Benchmark for C15 YPt2

Band gap
- measured: 0 eV (C15, a metal, no gap)
- calculated, LDA+SOC: 0.00 eV
- calculated, DFT-LDA: 0.00 eV
- calculated, r²SCAN+rVV10: 0.00 eV
- calculated, rev-vdW-DF2: 0.00 eV
- calculated, r²SCAN: 0.00 eV
- calculated, RPBE: 0.00 eV
- calculated, GGA-PBE: 0.00 eV
- calculated, GGA-PBEsol: 0.00 eV
- calculated, WC: 0.00 eV

Volume
- measured: 18.22 Å³/atom (diffraction)
- measured: 18.34 Å³/atom (diffraction)
- measured: 18.12 Å³/atom (diffraction)
- calculated, PET-MAD-S 1.6 (machine-learned potential): 18.57 Å³/atom
- calculated, r²SCAN: 18.63 Å³/atom
- calculated, rev-vdW-DF2: 18.73 Å³/atom
- calculated, RPBE: 19.31 Å³/atom
- calculated, CHGNet 0.3.0 (machine-learned potential): 19.06 Å³/atom
- calculated, PET-OMat-S (machine-learned potential): 18.93 Å³/atom
- calculated, SevenNet-0 (machine-learned potential): 19.07 Å³/atom
- calculated, r²SCAN+rVV10: 18.43 Å³/atom
- calculated, GGA-PBE: 18.94 Å³/atom
- calculated, GGA-PBEsol: 18.25 Å³/atom
- calculated, DFT-LDA: 17.8 Å³/atom
- calculated, WC: 18.37 Å³/atom

Lattice constant a
- measured: 7.607 Å (C15 Cu2Mg type)
- measured: 7.576 Å
- measured: 7.59 Å (diffraction)
- measured: 7.594 Å (MgCu2 type (C15))
- calculated, DFT-LDA: 7.55 Å
- calculated, GGA-PBEsol: 7.594 Å
- calculated, GGA-PBE: 7.689 Å